Simulation summary

In<sub>3</sub>Se<sub>2</sub>S (Cm, no. 8), isolated sheet, 2-layer slab; optB88-vdW (remark: doubtful); directional harmonic mean hole mass ⟨1/m<sub>h</sub>*⟩⁻¹ 1.836 m_0
Zr<sub>2</sub>AlN MAX phase, substitutional Hf on the Zr site (Hf<sub>Zr</sub>), 25% Hf-doped; GGA-PBE; density of electronic states g(E) within roughly 0.4 eV on either side of the Fermi level 0.366 states/eV per atom
ordered Ta<sub>0.75</sub>Nb<sub>0.25</sub>S<sub>2</sub> (P-3m1, no. 164), isolated sheet, number of layers: 1; rVV10; cleavage energy E<sub>cl</sub> 0.46 J/m2
Ba2PdO3, (100) film, about 10 Å thick, with Ca for the outermost Ba; GGA-PBE; average nearest-neighbour interatomic distance 2.191 Å; z<sub>max</sub> − z<sub>min</sub> of the atomic positions 7.691 Å; d<sub>NN</sub> between a substituted site and the rest of the film 2.144 Å
ordered InP<sub>0.4</sub>As<sub>0.2</sub>Sb<sub>0.4</sub> (010) surface (Cm, no. 8), 4.4 Å thick film; r2SCAN+D3(BJ)-ATM (remark: doubtful: it includes the strain energy of another functional's geometry); surface energy σ 0.53 J/m2
Cs<sub>2</sub>Zn<sub>2</sub>B<sub>2</sub>As<sub>3</sub>PO<sub>16</sub> (P1, no. 1); DFT-LDA; electron effective mass m* 0.56 m_0
rutile VO<sub>2</sub> (100) surface, 6.9 Å thick film; DFT-LDA (remark: doubtful); electron work function 5.90 eV [observed: VO2 (P21/c): work function 4.81 eV]
ordered WHf<sub>0.5</sub>Ti<sub>0.5</sub>O<sub>4</sub> (Pmmm, no. 47); GGA-PBEsol; computed bandgap energy 0.00 eV
Mo<sub>2</sub>SBr<sub>2</sub> (Cmcm, no. 63), substitutional Se on the Br site (Se<sub>Br</sub>) (2-fold site), 1 in every 12 substituted; r2SCAN+D3(BJ); lattice constant a 17.38 Å; b 6.577 Å; lattice parameter c 11.84 Å; avg. dopant–NN distance (2 neighbors) 2.539 Å; relative change in mean atomic volume -1.671 %
ordered In<sub>0.5</sub>Ga<sub>0.5</sub>Sb (11-20) surface (P3m1, no. 156), 6.8 Å thick film; PBEsol+D3; IP 4.83 eV
rutile-type ZnF<sub>2</sub>, substitutional Au on the Zn site (Au<sub>Zn</sub>), 1 in every 8 substituted; PBE+D4 (remark: doubtful: it includes the strain energy of another functional's geometry); substitution energy 5.37 eV
ordered Sn<sub>0.125</sub>Si<sub>0.375</sub>Ge<sub>0.5</sub> (P3m1, no. 156), neutral Si vacancy (V<sub>Si</sub>) (next to 4 Si), 32-site supercell, all Δμ = 0 relative to the elemental phases; LAK (remark: doubtful: it includes the strain energy of another functional's geometry); defect formation enthalpy ΔH<sub>f</sub> 2.90 eV
corundum-type In<sub>2</sub>O<sub>3</sub> (0001) surface, 7.3 Å thick film; HSE; computed bandgap energy 3.08 eV [observed: bulk In2O3 (corundum type, R-3c): band gap 3.0 eV (approximate)]
ordered CdSe<sub>0.5</sub>Te<sub>0.5</sub> (11-20) surface (P3m1, no. 156), 4.4 Å thick film; GGA-PBE; electron affinity 3.26 eV
ordered Sc<sub>2</sub>S<sub>1.5</sub>Se<sub>1.5</sub>, isolated sheet; SCAN; electron affinity 5.02 eV
ordered Cd<sub>0.5</sub>Zn<sub>0.5</sub>Se (11-20) surface (P3m1, no. 156), 8.3 Å thick film; GGA-PBEsol; computed direct gap E<sub>g</sub>,dir 1.771 eV [observed: bulk Cd0.5Zn0.5Se (alloy, F-43m): band gap 2.1 eV (experimental value quoted from Adachi's 2009 compilation)]
HfNCl, substitutional Nb on the Hf site (Nb<sub>Hf</sub>) in a sheet, 1 in every 8 substituted; r²SCAN (remark: doubtful); cell spin magnetic moment 0.125 μB; maximum local spin moment 0.056 μB
Fe-Pd-Ni compound FePdNi<sub>2</sub> (I4/mmm, no. 139), (100) facet, 3.6 Å thick film; GGA-PBEsol; density of electronic states g(E) within roughly 0.2 eV on either side of the Fermi level 1.192 states/eV per atom; spin polarization near the Fermi level -66.86 %; maximum local spin moment 3.016 μB
CoNiB<sub>2</sub> (cobalt nickel boride) (P2<sub>1</sub>/m, no. 11); SevenNet-l3i5 (machine-learned potential); heat of formation -0.32 eV atom⁻¹
Sr2HfSnO6 (I4/m), neutral O vacancy (4-fold site), 30-atom cell; GGA-PBEsol; computed widest band gap in the vicinity of the Fermi level 2.585 eV; computed highest occupied to lowest unoccupied eigenvalue gap 2.585 eV
Ca<sub>2</sub>NF (11-20) surface (R-3m, no. 166), 3.5 Å thick film; HSE06@PBE; computed bandgap energy 1.60 eV
Cu3TeS3Cl (R3m), O substituting for Cl, under +0.8% of biaxial strain in the (0001) plane, 1 in 4; SevenNet-l3i5 (machine-learned potential); substitution energy 0.32 eV
ordered SnS<sub>1.25</sub>Te<sub>0.5</sub>Se<sub>0.25</sub> (Cm, no. 8); GGA-PBE; density of electronic states g(E) within roughly 0.4 eV on either side of the Fermi level 0.188 states/eV per atom; shear modulus (VRH average) 16.81 GPa; Hill Young's modulus E<sub>H</sub> 42.81 GPa; highest phonon frequency at q = 0 for the cell used in the calculation 290.0 cm^-1; mixing enthalpy with respect to R3m Sn<sub>4</sub>S<sub>5</sub>Se<sub>3</sub> and R3m Sn<sub>4</sub>S<sub>5</sub>Te<sub>3</sub> 0.854 meV atom⁻¹; isotropic Poisson ratio (VRH) 0.273
NiAs-type CrSe (10-10) surface (P6<sub>3</sub>/mmc, no. 194), 9.8 Å thick film; GGA-PBE (remark: not the ground state); surface energy σ 0.47 J/m2
TaMo (Cmmm), (100) surface, 11.2 Å film; WC (remark: doubtful: it includes the strain energy of another functional's geometry); surface energy σ 3.54 J/m2
Cs<sub>2</sub>Pt<sub>3</sub>S<sub>4</sub> (cesium platinum sulfide) (Fmmm, no. 69); GGA-PBEsol; orientationally averaged electronic relative permittivity ε<sub>r</sub>,∞ 6.330; directionally averaged long-wavelength refractive index 2.516
cristobalite-type GeO<sub>2</sub> (001) surface (P4<sub>1</sub>2<sub>1</sub>2, no. 92), 9.1 Å thick film; HSE06@PBE; electron affinity 5.66 eV
Be<sub>3</sub>ZnO<sub>4</sub> (beryllium zinc oxide) (Amm2, no. 38), (010) facet, 6.8 Å thick film; GGA-PBE; IP 4.38 eV
Fe-Ni compound Fe<sub>2</sub>Ni (P-3m1, no. 164), (10-10) facet, 16.8 Å thick film; PW91; density of electronic states g(E) within roughly 0.2 eV on either side of the Fermi level 1.091 states/eV per atom; spin polarization near the Fermi level -46.38 %; maximum local spin moment 2.906 μB
In<sub>2</sub>GaAs<sub>3</sub> (indium gallium arsenide) (I-4m2, no. 119), (100) facet, 8.4 Å thick film; GGA-PBE; IP 4.84 eV
Ba<sub>2</sub>FeNbO<sub>6</sub> (barium iron niobium oxide) (Amm2, no. 38); GGA-PBE (remark: not the ground state); density of electronic states g(E) within roughly 0.4 eV on either side of the Fermi level 0.197 states/eV per atom; spin polarization near the Fermi level -43.08 %; maximum local spin moment 3.346 μB
Sb4S3Te2Se (Pm); r2SCAN+D3(BJ); average distance between each Se atom and its closest neighbour 2.633 Å; average distance between each Te atom and its closest neighbour 2.867 Å